Calculated properties

With SevenNet-0+D3(BJ) (machine-learned potential), we obtain for wurtzite CdSe (P6₃mc) (ε_biax = +1.5% in the (0001) plane) (remark: without LO-TO splitting) a highest zone-center phonon of 177 cm-1.

With MACE-MPA-0 (machine-learned potential), we obtain for Sc2PI3 (P4/mmm) (remark: without LO-TO splitting) a highest zone-center phonon of 233 cm-1.

Calculations on matlockite-type BaFBr (P4/nmm) with PBEsol (remark: without LO-TO splitting) yield a highest zone-center phonon of 262 cm-1.

With GFN1-xTB (tight binding), we obtain for B₂NAs (P-4m2) (ε_biax = -0.5% in the (110) plane) (remark: without LO-TO splitting) a highest zone-center phonon of 860 cm-1.

Calculations on RbMgScN₂ (P-4m2) with MACE-MPA-0 (machine-learned potential) (remark: without LO-TO splitting) yield a highest zone-center phonon of 480 cm-1.

With PET-OMAD-S (machine-learned potential), we obtain for TaVSe₅ (I4mm) (remark: without LO-TO splitting) a highest zone-center phonon of 309 cm-1.

With PBE+D3(BJ), we obtain for Al₄Te₂SeS (P3m1) (ε_biax = +0.8% in the (0001) plane) (remark: without LO-TO splitting) a highest zone-center phonon of 453 cm-1.

Calculations on Ti₂MoCu₃ (P3m1) with PET-OMat-S (machine-learned potential) (remark: without LO-TO splitting) yield a highest zone-center phonon of 257 cm-1.

Calculations on Al₅P₃As₂ (I-4m2) (ε_biax = -0.75% in the (110) plane) with r2SCAN (remark: without LO-TO splitting) yield a highest zone-center phonon of 465 cm-1.

Calculations on Hf₂VRu (P4/mmm) with MACE-MPA-0 (machine-learned potential) (remark: without LO-TO splitting) yield a highest zone-center phonon of 189 cm-1.

With PBE, we obtain for β-CoAl (ε_biax = +1% in the (001) plane) (remark: without LO-TO splitting) a highest zone-center phonon of 320 cm-1.

Calculations on 4H-SiC (P63mc) (-2.4% uniaxial strain along [0001]) with GFN1-xTB (tight binding) (remark: without LO-TO splitting) yield a highest zone-center phonon of 794 cm-1. In the lab, unstrained SiC (3C (zinc blende), F-43m) shows a highest zone-centre phonon of 797.5 cm⁻¹ (292 K, FTIR reflectance).

Calculations on hcp Os (ε_biax = +2.25% in the (0001) plane) with PET-OMat-S (machine-learned potential) (remark: without LO-TO splitting) yield a highest zone-center phonon of 203 cm-1.

Calculations on BAlPSb (P3m1) with MACE-MPA-0 (machine-learned potential) (remark: without LO-TO splitting) yield a highest zone-center phonon of 452 cm-1.

With LDA, we obtain for Li2PtGa (F-43m) (remark: without LO-TO splitting) a highest zone-center phonon of 442 cm-1.

Calculations on chalcopyrite CuGaSe₂ (I-42d) with PET-OMAD-S+D3(BJ) (machine-learned potential) (remark: without LO-TO splitting) yield a highest zone-center phonon of 253 cm-1. Measurements on it find a highest zone-centre phonon of 273 cm⁻¹ (chalcopyrite, single crystal, E mode, Raman).

With rVV10, we obtain for ScAlN₂ (P4/mmm) (remark: without LO-TO splitting) a highest zone-center phonon of 617 cm-1.

With LDA, we obtain for zinc-blende HgO (remark: without LO-TO splitting) a highest zone-center phonon of 219 cm-1.

Calculations on ScGaN₂ (P3m1) with PBEsol (remark: without LO-TO splitting) yield a highest zone-center phonon of 617 cm-1.

With PET-OMat-S (machine-learned potential), we obtain for ZrHfN₂ (P4/mmm) (remark: without LO-TO splitting) a highest zone-center phonon of 487 cm-1.

With PBEsol, we obtain for PtAg₃ (Pm-3m) (ε_biax = +2.25% in the (001) plane) (remark: without LO-TO splitting) a highest zone-center phonon of 188 cm-1.

Calculations on PtInPb (Imma) with PET-OMat-S (machine-learned potential) (remark: without LO-TO splitting) yield a highest zone-center phonon of 168 cm-1.

Calculations on In₃P₂Sb (P3m1) with AM05 (remark: without LO-TO splitting) yield a highest zone-center phonon of 313 cm-1. In the lab, In3P2Sb (alloy, F-43m) shows a highest zone-centre phonon of 295 cm⁻¹ (film, room-temperature Raman scattering).

Calculations on Ru₄IrNi₃ (Fmm2) with PET-OMat-S (machine-learned potential) (remark: without LO-TO splitting) yield a highest zone-center phonon of 257 cm-1.

With PET-OMAD-S (machine-learned potential), we obtain for BiPb (R-3m) (remark: without LO-TO splitting) a highest zone-center phonon of 72 cm-1.

With PBEsol, we obtain for B1 ZnO (+1% biaxial strain in (001), no Poisson relaxation) (remark: without LO-TO splitting) a highest zone-center phonon of 239 cm-1. As measured, unstrained ZnO (P63mc) has a highest zone-centre phonon of 551.7 cm⁻¹ (single crystal, 10 K, inelastic neutron scattering).

With CHGNet 0.3.0 (machine-learned potential), we obtain for AuCu3-type YSn₃ (Pm-3m) (-3.6% [111] uniaxial strain, lateral dimensions fixed) (remark: without LO-TO splitting) a highest zone-center phonon of 78 cm-1.

With rigid-ion Morse (force field), we obtain for orthorhombic perovskite BaTiO₃ (+3% [010] uniaxial strain, lateral dimensions fixed) (remark: doubtful; without LO-TO splitting) a highest zone-center phonon of 634 cm-1. In experiments on unstrained BaTiO3 (Amm2), the highest zone-centre phonon is 532 cm⁻¹ (Raman scattering).

Calculations on TaWC₂ (P4/mmm) (+1.5% biaxial strain in (001), no Poisson relaxation) with PBEsol (remark: without LO-TO splitting) yield a highest zone-center phonon of 621 cm-1.

Calculations on CoAl5 (P2/m) with PET-OMat-S (machine-learned potential) (remark: without LO-TO splitting) yield a highest zone-center phonon of 395 cm-1.

With r2SCAN, we obtain for Cu2PbGeS4 (I-4) (-1.2% biaxial strain in the (001) plane) (remark: without LO-TO splitting) a highest zone-center phonon of 347 cm-1.

Calculations on Pd4Co2Si3 (Amm2) with PET-OMat-S (machine-learned potential) (remark: without LO-TO splitting) yield a highest zone-center phonon of 370 cm-1.